Calculated properties

crystal; space group; system; functional; remark; result; measured
trigonal CsLiCdO2; P3m1, trigonal; -; DFT (r2SCAN); -; electron effective mass 0.32 m_e; -
monoclinic KLiMgO2; C2/m, monoclinic; -; DFT (PBEsol); -; theoretical lowest direct bandgap 3.571 eV; -
SnCu; Cmcm; -; DFT (r2SCAN); -; "lattice constant a 3.833 Å; b-axis lattice constant 9.308 Å; c-axis lattice parameter 4.080 Å; theoretical density 8.318 g/cm^3; average nearest-neighbor distance 2.573 Å"; -
cinnabar (HgS); P3221; -0.75% uniaxial strain along [0001]; SCAN+rVV10; -; theoretical lowest direct bandgap 1.869 eV; unstrained HgS (P3221): band gap = 2.0 eV
monoclinic V2W; C2/m, monoclinic; -; HSE12s; -; DOS near EF (about ±0.4 eV) 0.857 states/eV per atom; -
α-ThSi2-type lanthanum disilicide; I41/amd, tetragonal; -; rev-vdW-DF2; -; theoretical band gap 0.0 eV; band gap = 0 eV (a metal, no gap)
2H-tin(IV) sulfide; -; -2% uniaxial strain along [1-100]; r²SCAN+D3(BJ); without LO-TO splitting; ω_max(Γ) 352 cm-1; unstrained SnS2 (P-3m1): highest zone-centre phonon = 339 cm⁻¹ (single crystal, room-temperature far-infrared reflectivity)
tetragonal ordered Sc0.5Al0.5N; P4/nmm, tetragonal; at 1.5 GPa; DFT (r2SCAN); without LO-TO splitting; ω_max(Γ) 809 cm-1; -